cubic Sc₃Ga₅O₁₂ (Ia3̄d, cubic) by G0W0@r²SCAN (with r²SCAN's spin-orbit coupling added) → calculated smallest direct gap from G0W0 with spin-orbit coupling 6.28 eV, calculated minimum direct gap minus fundamental gap from G0W0 with spin-orbit coupling 0.00 eV
cubic Li₂CuIn (F4̄3m, cubic) by DFT (r2SCAN) → signed spin polarisation of the current (majority +, minority −) 0.00 %, minimum plasma energy ħω_p over all directions 7.73 eV, intraband plasma frequency maximised over crystal directions 7.73 eV, ρλ 9.0 10⁻¹⁶ Ω m², best-axis resistivity scaling figure of merit ρ0 × λ 9.0 10⁻¹⁶ Ω m², resistivity times electron mean free path along the axis where the product is largest 9.0 10⁻¹⁶ Ω m²
Cu2CdSnSeS3 (Cm), temperature: 300 by DFT-PBEsol (remark: without scattering by electrons) → phonon thermal conductivity κph in the best heat-conducting direction at 300 K (Boltzmann transport, PBEsol functional) 6.64 W/(m K), average lattice thermal conductivity of the isotopically pure crystal at 300 K (BTE, PBEsol) 6.14 W/(m K), phonon thermal conductivity in the a direction at 300 K from the BTE with PBEsol force constants 6.64 W/(m K), κph,b (300 K, PBEsol BTE) 6.53 W/(m K), phonon contribution to the thermal conductivity along c at 300 K (Peierls–Boltzmann equation, GGA-PBEsol) 5.65 W/(m K)
cubic PtAlGe (F4̄3m, cubic) by DFT (r2SCAN) → shear modulus 31 GPa, modulus of elasticity in tension 87 GPa
orthorhombic TaNbMo (Fmm2, orthorhombic) by r²SCAN+rVV10 → B0 215 GPa [measured: TaNbMo (bcc, Im-3m): bulk modulus 174 GPa (polycrystal, as laser-clad deposit, some gas porosity)]
hexagonal Lu₃Mn₃Ga₂Si (P6̄2m, hexagonal) by r²SCAN+DMFT at 600 K with a fixed double counting, paramagnetic, with an assumed rate for phonons → electrical resistivity at 600 K from dynamical mean-field theory 278 μΩ·cm, thermoelectric power calculated within DMFT at 600 K -2.9 μV/K
TlSe-type InGaSe2 (I4/mcm) by r²SCAN+rVV10 → signed spin polarisation of the current (majority +, minority −) 0.00 %, RMS Fermi velocity vF,rms 2.48 10⁵ m/s, minimum plasma energy ħω_p over all directions 0.41 eV, ρλ 672.1 10⁻¹⁶ Ω m², best-axis resistivity scaling figure of merit ρ0 × λ 595.4 10⁻¹⁶ Ω m², resistivity times electron mean free path along the axis where the product is largest 905.3 10⁻¹⁶ Ω m²
triclinic ordered Hf₀.₈₇₅Zr₀.₁₂₅O₂ (P1, triclinic), gap: HSE06, wavelength: 532, thickness: 500 by r²SCAN with independent particles and HSE06's gap, where absorption reaches 1 per μm (remark: by direct transitions alone, 0.30 eV above the indirect gap) → photon energy at which the absorption coefficient reaches 1 μm⁻¹ 6.21 eV
In7GaO12 (C2/c) by hybrid DFT (HSE06) → calculated bandgap 2.7 eV
triclinic LuWO₄ (P1̄, triclinic), no spin by r²SCAN+U → mean atomic volume 12 Å³/atom
rhombohedral SrMg₂(AsO₄)₂ (R3̄, rhombohedral) by DFT (r2SCAN) → ε_elec from r2SCAN 3.01
tellurite (TeO₂) by HSE06+D3 → calculated minimum direct band gap 3.34 eV, density ρ 5.89 g/cm³, formation energy ΔEcp relative to the most competing phases -62 meV atom⁻¹ [measured: optical gap 3.7 eV (optical absorption), density 5.87 g/cm³ (β)]
triclinic AgV₂O₆ (P1̄, triclinic) by r²SCAN+U → calculated minimum direct band gap 0.62 eV, calculated band gap with SOC 0.35 eV
Bi2IrO6 (P42/mnm), (110) surface by DFT (r2SCAN) → WF 5.7 eV
CsAu3Pb4 (Cmcm) by DFT (r2SCAN) → B0 43 GPa
rhombohedral ZnGaPS (R3m, rhombohedral) by hybrid DFT (HSE06) → calculated bandgap 2.8 eV
L12 TiRh₃ by r²SCAN, from the optical spectrum → plasma frequency ωp of the free electrons 6.18 eV
NbSe5 (Cmcm) by vdW-DF3-opt2 → density ρ 5.50 g/cm³, formation energy ΔEcp relative to the most competing phases 49 meV atom⁻¹, electronic density of states at the Fermi level N(EF) 0.28 per eV per atom
Na2CdS2 (Ibam), (321) surface by r²SCAN+rVV10 → specific surface energy 0.5 J m-2
hexagonal Th₇Te₁₂ (P6̄, hexagonal) by r²SCAN+rVV10 → hyperbolic bandwidth 0.00 eV, C* value in CIELAB colour space 5, lightness index L* 67, CIELAB a* -1, b* color value (+ yellow, − blue) -4, minimum plasma frequency over polarization directions 0.79 eV
ZnBe3Te4 (P-43m) by DFT (r2SCAN) → a-axis lattice thermal conductivity at 300 K (r2SCAN, phonon BTE) 24.44 W/(m K), κL along b at 300 K (r2SCAN, phonon BTE) 24.44 W/(m K), lattice thermal conductivity κL in the c direction at 300 K from the phonon BTE with the r2SCAN functional 24.44 W/(m K), phonon mean free path at which the normalized cumulative κL reaches 0.5 (BTE with r2SCAN, T = 300 K) 141.6 nm, isotopically pure average lattice thermal conductivity at 300 K (r2SCAN, BTE) 27.62 W/(m K), four-phonon scattering fraction for heat-carrying modes at 300 K from the Boltzmann transport equation with r2SCAN 7.5 %
rhombohedral CaMgS₂ (R3̄m, rhombohedral) by DFT (r2SCAN) → mean atomic volume 20 Å³/atom
orthorhombic ordered MgTe₀.₇₅S₀.₂₅ (Pmm2, orthorhombic) by DD-RSH-CAM with spin-orbit coupling → calculated difference between the lowest direct and fundamental band gaps (E_dir − Eg) in DD-RSH-CAM 0.00 eV
NaTlTe (P4/nmm) by HSE06+D3 → calculated minimum direct band gap 1.62 eV, density ρ 6.59 g/cm³, formation energy ΔEcp relative to the most competing phases 16 meV atom⁻¹
trigonal InSnS₃ (P3̄1m, trigonal) by r²SCAN+rVV10 → shear modulus 11 GPa, modulus of elasticity in tension 29 GPa
WGeAs (C2/m) by DFT (r2SCAN) → magnetic moment 0.0 μ_B/atom
tetragonal Cd₄BeSe₅ (I4̄, tetragonal) by derived from AMSET without the carriers' screening of phonons (r²SCAN's bands fitted to HSE06's, with spin-orbit coupling), and from the phonons' Boltzmann equation (r²SCAN) → maximum n-type thermoelectric figure of merit at 900 K (κL scaled from 300 K) 0.281
triclinic Sr₄ZrN₄ (P1̄, triclinic), temperature: 600, bands: hse06, doping: 19 by r²SCAN's bands fitted to HSE06's (with spin-orbit coupling) → Eg used (HSE06+SOC, < 0 for band overlap) 1.76 eV
Tb5Ni2Sb (I4/mcm) by r²SCAN+rVV10 → density ρ 8.97 g/cm³, formation energy ΔEcp relative to the most competing phases 9 meV atom⁻¹, electronic density of states at the Fermi level N(EF) 0.76 per eV per atom
orthorhombic RbLiO (Pnma, orthorhombic) by optB86b-vdW → formation energy per atom -1.5 eV/atom
hexagonal ScAl₂B₆ (P6/mmm, hexagonal) by DFT (r2SCAN) → density ρ 3.38 g/cm³, formation energy ΔEcp relative to the most competing phases 38 meV atom⁻¹, cohesive energy per atom 5.71 eV/atom, electronic density of states at the Fermi level N(EF) 0.18 per eV per atom
half-Heusler ZrNiSn by r²SCAN+rVV10 → shear modulus 83 GPa, modulus of elasticity in tension 207 GPa [measured: shear modulus 85 GPa (half-Heusler, isotropic polycrystal, printed as c44, RUS), Young's modulus 214 GPa (half-Heusler, polycrystal, RUS)]